Computed values

Task: estimate the AM05 result for TaNbB2 (#38).
Answer: electronic density of states near the Fermi level (within about 0.2 eV) 0.220 states/eV per atom and average Fermi velocity 6.151 10⁵ m/s

Task: estimate the DFT-PBE result for CoRu2Si6 (#164).
Answer: average volume per atom 14.4 A^3/atom

Task: estimate the PET-OMAD-S (machine-learned potential) result for In5Ga3P3Sb5 (#6).
Answer: Debye temperature from elastic constants 223.0 K

Task: estimate the DFT-PBE result for diamond (carbon).
Answer: average volume per atom 5.7 A^3/atom
In experiments on it, the volume is 5.67 Å³/atom (303 K, diffraction).

Task: estimate the SCAN result for BaCaSn2O6 (#123) (remark: doubtful: it includes the strain energy of another functional's geometry).
Answer: ΔEf -2.40 eV atom⁻¹

Q: What does HSE06@PBE give for YGaN2 (#26)?
A: The calculated electronic band gap is 2.30 eV.

Task: estimate the optB88-vdW result for Nb3W4 (#8) (+3% shear strain between [010] and [001]).
Answer: elastic strain energy 5.336 meV per atom and shear stress σs 3.306 GPa

Task: estimate the DFT-PBE result for InGa2AlO6 (#146) (+0.75% biaxial strain in the (0001) plane) (remark: doubtful: the k-points may have missed a band edge, or a crossing of bands).
Answer: mh* (harmonic average over directions) 1.892 m0